When C12H12S4 (space group P21/c) (at 1 GPa) is calculated with HSE06+D3(BJ), the calculated minimum direct energy gap is 2.270 eV. When RbSeO4 (space group P-1) is calculated with RS-DDH, the calculated minimum direct energy gap is 7.544 eV. We ran DFT (LDA) on Li5AsO5 (space group C2/m) and found that its calculated minimum direct energy gap is 2.736 eV. We ran PBE0 on MgGa2SSe3 (space group P1) and found that its calculated minimum direct energy gap is 3.724 eV. We ran B3PW91 on ordered Cd0.2Hg0.8Se (space group I-4) (-4.5% isotropic strain within the (001) plane) and found that its calculated minimum direct energy gap is 0.351 eV. When Ge2Te3 (space group P1) (on the lattice of Sn2Te3) is calculated with WC, the calculated minimum direct energy gap is 0.459 eV. We ran HSE06+D3 on ordered Hf0.5Zr0.5S1.75Se0.25 (space group P3m1) (uniaxially strained by +2% along [0001], zero transverse strain) and found that its calculated minimum direct energy gap is 1.846 eV, its m_h* (harmonic average over directions) is 0.325 m_e, its E_strain is 0.406 meV atom⁻¹ and its uniaxial stress (tension positive) is 0.401 GPa. When ordered KLi2Sb0.5As0.5 (space group Pmm2) (+2.25% (001) biaxial strain, out-of-plane dimension fixed) is calculated with DD-r2SCANH, the calculated minimum direct energy gap is 1.748 eV and the median optical transition energy E_med is 4.538 eV. When C6N6O3 (space group P2_1/c) is calculated with HSEsol, the calculated minimum direct energy gap is 5.032 eV. We ran GW (G₀W₀@r2SCAN) on NaLiGeTeO6 (space group R3) (-1% isotropic strain within the (0001) plane) and found that its calculated minimum direct energy gap is 6.668 eV. We ran B3LYP on PdS6Br2 (space group P-1) and found that its calculated minimum direct energy gap is 2.403 eV. Experiment gives unstrained Y2SiO5 (C2/c) an optical gap of 6.69 eV (8 K). When X2-yttrium monosilicate (space group C2/c) (+2% (001) biaxial strain, out-of-plane dimension fixed) is calculated with DFT (r2SCAN), the calculated minimum direct energy gap is 5.270 eV. We ran DD-r2SCANH on Cd4MgBeSe4Te2 (space group Pmm2) (under 3 GPa pressure) and found that its calculated minimum direct energy gap is 2.244 eV. We ran MS1 on PoBiBr (space group P3m1) (+3% uniaxial deformation along [11-20]) and found that its calculated minimum direct energy gap is 0.694 eV. We ran LAK on NbVO5 (space group Cc) (+1% uniaxial deformation along [010]) and found that its calculated minimum direct energy gap is 2.607 eV. When CsInCdCl6 (space group P312) (with the lattice vectors of CsGaCdCl6) is calculated with evGW0@r2SCAN, the calculated minimum direct energy gap is 6.803 eV.